Computed values

formula  symmetry  case  functional  remark  result  measured
tetragonal Ni2Pd9Te  No. 123  -  r²SCAN  -  net spin moment 0.31 μB per atom  -
C16H8F6O6S2  P-1  at 6 GPa  HSE06+D3  -  a-axis lattice constant 5.466 angstrom; unit-cell parameter b 7.932 angstrom; unit-cell edge length c 9.065 angstrom; calculated density 2.287 g cm⁻³; avg. NN distance r_NN 1.244 angstrom; shortest H–neighbor distance in the first coordination shell 1.072 angstrom  C16H8F6O6S2 (P-1): a = 5.801, b = 8.592, c = 9.705 Å (single crystal, 100 K, single-crystal X-ray diffraction, on the paper's own axes)
LiAg2PSe4  I-4  -  PET-MAD-S 1.6 (machine-learned potential)  -  Hill-averaged shear modulus G_H 12.81 GPa; Young's modulus (Voigt–Reuss–Hill average) 34.83 GPa; elastic tensor component C11 55.98 GPa; elastic tensor component C12 38.46 GPa; elastic tensor component C13 34.46 GPa; elastic tensor component C33 47.46 GPa  -
tetragonal CrPd3  No. 139  -0.8% biaxial strain in the (001) plane  r²SCAN  -  net spin moment 0.85 μB per atom  -
Ni2AgPb  P4/mmm  -  r²SCAN  -  polycrystalline longitudinal sound velocity 3.853 km s⁻¹; polycrystalline shear wave velocity 1.675 km s⁻¹; Debye characteristic temperature from elastic data 226.9 K  -
Ta5Cu  C2/m  on the lattice of Mo5Cu  r²SCAN  -  density of states N(E) averaged over approximately E_F ± 0.2 eV 0.791 states/eV per atom  -
TaMoCo  P3m1  -  PBEsol+DMFT  -  largest paramagnetic-state d-shell local moment at long times 0.497 μ_B; largest instantaneous d-shell moment m_inst 1.778 μ_B; effective mass enhancement 1.526  -
orthorhombic AgAuIn8  No. 21  -  MACE-MPA-0 (machine-learned potential)  -  V/N 25.8 Å³/atom  -
MgHg3Se4  C2/m  -  optPBE-vdW  -  V/N 25.6 Å³/atom  -
cubic Co5Zr  No. 216  -  LAK  -  density of states N(E) averaged over approximately E_F ± 0.2 eV 0.994 states/eV per atom; degree of spin polarisation around E_F -51.67 %; maximum site-projected spin moment 1.993 μ_B  -
hexagonal NaPRb2  No. 194  -  PBEsol  -  min. optical phonon freq. at Γ (imag. as negative) 52.70 cm-1  -
trigonal BiCl6CsGe  No. 149  -  r²SCAN  -  min. optical phonon freq. at Γ (imag. as negative) -72.65 cm-1; mean electronic dielectric constant ε_∞ 3.063; static refractive index n(0) averaged over directions 1.750; birefringence (n_e − n_o) -0.205  -
layered perovskite Nb2O7Sr2  No. 36  -  PBEsol  -  m_h* (harmonic average over directions) 1.849 m0  -
triclinic C20H14N2O8  No. 2  at 2 GPa  r2SCAN+D3(BJ)  -  V/N 8.6 Å³/atom  C20H14N2O8 (P-1) at ambient pressure: volume = 9.84 Å³/atom (296 K, diffraction)
MoIr7  P-6m2  on the lattice of MoCo7  PBEsol  doubtful  density of states N(E) averaged over approximately E_F ± 0.2 eV 0.642 states/eV per atom  -
monoclinic Ni8RhW2  No. 12  -  MACE-MPA-0 (machine-learned potential)  -  B_0 227 GPa  -
rhombohedral InScTe2  No. 166  -  MACE-MPA-0 (machine-learned potential)  without LO-TO splitting  highest phonon wavenumber at q = 0 (without LO–TO splitting) 217 cm-1  -
monoclinic GaNbO4  No. 12  +0.75% uniaxial strain along [100]  HSE06  -  a-axis lattice constant 12.60 angstrom; unit-cell parameter b 3.769 angstrom; unit-cell edge length c 6.604 angstrom; calculated density 5.049 g cm⁻³; avg. NN distance r_NN 1.876 angstrom; shortest O–neighbor distance in the first coordination shell 1.784 angstrom  GaNbO4 (C2/m): a = 12.66, b = 3.792, c = 6.615 Å (diffraction, on the paper's own axes)
monoclinic Co5Fe2Ni3  No. 12  -  MACE-MPA-0 (machine-learned potential)  -  E_f 0.00 eV per atom  -
orthorhombic Ir3Pd  No. 59  on the lattice of Co3Pd  PBEsol  -  density of states N(E) averaged over approximately E_F ± 0.2 eV 1.081 states/eV per atom; Hill-averaged shear modulus G_H 260.9 GPa; Young's modulus (Voigt–Reuss–Hill average) 709.5 GPa; Poisson's ratio ν_H in the Hill approximation 0.360; polycrystalline longitudinal sound velocity 6.973 km s⁻¹; polycrystalline shear wave velocity 3.262 km s⁻¹  -
trigonal BaCaO6Ru2  No. 156  -  r²SCAN  -  E_f -1.94 eV per atom  -
orthorhombic CdHgSeTe  No. 25  Pmm2 order with 67% unlike pairs  PBEsol  -  V/N 31.5 Å³/atom  -
monoclinic CsI2KO6  No. 6  +1.5% biaxial strain in the (001) plane  PBEsol  -  V/N 18.7 Å³/atom  -
cubic Ni4SbZr  No. 216  +2.4% biaxial strain in the (001) plane  SOGGA  -  density of states N(E) averaged over approximately E_F ± 0.2 eV 0.670 states/eV per atom; degree of spin polarisation around E_F -33.03 %; maximum site-projected spin moment 0.242 μ_B  -
BiGeS4Sb  -  free-standing 2D crystal  PET-OMat-S (machine-learned potential)  -  E_f -0.23 eV per atom  -
HfNi6Ge6  P6/mmm  -  PBEsol+SOC  -  calculated electronic band gap 0.00 eV  -
Na2BrI  Imma  -  HSE06  -  V/N 30.4 Å³/atom  -
orthorhombic CaMg2MnSe4  No. 69  -  r²SCAN  -  E_f -1.50 eV per atom  -
cubic Cu4InZn  No. 216  -  r²SCAN  -  density of states N(E) averaged over approximately E_F ± 0.2 eV 0.398 states/eV per atom  -
LaCuO3  Pm-3m  -  MS-PBEl  -  density of states N(E) averaged over approximately E_F ± 0.2 eV 0.222 states/eV per atom  -
cubic As3Ga2In2P  No. 216  -  HSE06  -  energy difference ΔE with respect to the Cmm2 ordered configuration 13.01 meV atom⁻¹  -
trigonal Al4As3Ga4Sb5  No. 156  -0.75% biaxial strain in the (11-20) plane  r²SCAN  -  strain perpendicular to the (11-20) plane 0.488 %  -